DFT results

Ga$_2$Ge$_2$AsTe (P$\bar{3}$m1); r2SCAN; calculated energy gap: 0.34 eV
Co8Ge7B (Pm); r2SCAN; calculated energy gap: 0.00 eV
stannite Cu$_2$ZnSiTe$_4$ (I$\bar{4}$2m); HSEsol; calculated energy gap: 1.08 eV; vs measured: band gap 1.47 eV (stannite, 300 K, direct)
Ca$_4$Ti$_3$O$_{10}$ (P2$_1$/c); HSE06; calculated energy gap: 4.04 eV
Ra$_2$MgWO$_6$ (Fm$\bar{3}$m); HSE06; calculated energy gap: 4.36 eV
Cs$_4$MgCl$_6$ (R$\bar{3}$c); HSE06; calculated energy gap: 6.06 eV
ZnNiO$_3$ (R$\bar{3}$); HSE06; calculated energy gap: 2.59 eV
RbTlCa$_6$Nb$_{16}$O$_{32}$ (P1); r2SCAN; calculated energy gap: 0.00 eV
NiTiW$_3$O$_{12}$ (R$\bar{3}$); HSE06; calculated energy gap: 4.07 eV
BaPd$_4$Al$_2$Si$_2$ (P4/mmm); r2SCAN; calculated energy gap: 0.00 eV
BN (F$\bar{4}$3m); r²SCAN+rVV10; calculated energy gap: 4.96 eV; vs measured: band gap 6.4 eV (zincblende, 300 K, indirect)
KHg$_2$ (P6/mmm); r2SCAN; calculated energy gap: 0.00 eV; vs measured: KHg2 (Imma): band gap 0 eV (a metal, no gap)
MgSiAs$_2$ (Pna2$_1$); r2SCAN; calculated energy gap: 1.77 eV; vs measured: MgSiAs2 (I-42d): band gap 1.83 eV
Cu2GaBTe4 (I-42m); HSE06; calculated energy gap: 0.44 eV
Li2AcInSe4 (Ama2); DD-RSH-CAM with spin-orbit coupling; calculated energy gap: 3.27 eV
Bi$_2$TeO$_6$ (P4$_2$/mnm); HSE06; calculated energy gap: 2.63 eV
Cs$_2$NaYBr$_6$ (R$\bar{3}$m); HSE06; calculated energy gap: 5.44 eV
Ga$_2$GeO$_5$ (Pnnm); HSE06; calculated energy gap: 4.50 eV
ThZrO$_4$ (P2/c); r²SCAN0; calculated energy gap: 7.18 eV
Ag$_2$Hg$_2$TiF$_{18}$ (P$\bar{3}$); HSE06; calculated energy gap: 2.97 eV
Ba$_8$RuTa$_{15}$O$_{48}$ (P312); HSE06; calculated energy gap: 3.19 eV
MgNb$_2$O$_4$ (Pnnm); r2SCAN; calculated energy gap: 1.63 eV
NaGdGe30Te24Se8 (R3m); HSE06; calculated energy gap: 0.76 eV
Hf$_2$V$_2$C$_3$As (P6$_3$/mmc); PBEsol; calculated energy gap: 0.00 eV